First-principles data

cubic Mn2W4B (Fd-3m) was studied in PBE, where its magnetic moment equals 0.39 Bohr magnetons per atom.

full-Heusler TaFe2Al (Fm-3m) was studied in PET-OMat-S (machine-learned potential), where its V/N equals 12.9 Å³ per atom.

Within r2SCAN, rhombohedral Fe2BiAlO6 (R3) (remark: doubtful: it includes the strain energy of another functional's geometry) is found to have a formation energy from the elements of -1.92 eV atom⁻¹.

monoclinic Ru3CoSi4 (Pm) (same cell size and shape as CoNi3Si4) was studied in r2SCAN, where its calculated E_gap equals 0.00 eV.

Within PBEsol, trigonal ordered Ga0.5Al0.5N (P3m1) (+1.5% [1-100] uniaxial strain) is found to have a V/N of 11.0 Å³ per atom.

Within HSE06, cubic RuNaBa2O6 (Fm-3m) is found to have a magnetic moment of 0.10 Bohr magnetons per atom.

monoclinic SnSi2C3 (Cm) (-1.5% (001) biaxial strain) was studied in r2SCAN, where its calculated E_gap equals 1.07 eV.

Within PBEsol, cubic NiIrDy2 (Fm-3m) (+1% [001] uniaxial strain) is found to have a magnetic moment of 2.41 Bohr magnetons per atom.

tetragonal rutile SnO2 (under 4 GPa) was studied in PBEsol, where its V/N equals 11.9 Å³ per atom. Experimentally, SnO2 (P42/mnm) at ambient pressure has a volume of 11.92 Å³/atom (diffraction).

Within PBEsol, Zr2CN (R-3m) (-1.5% biaxial strain in the (0001) plane) is found to have a V/N of 12.0 Å³ per atom.

TaNbN (P3m1) (-1% uniaxial strain along [0001]) was studied in PBE, where its V/N equals 13.7 Å³ per atom.

L10 NiPt (P4/mmm) was studied in EAM (force field), where its bulk modulus B_0 equals 215 GPa.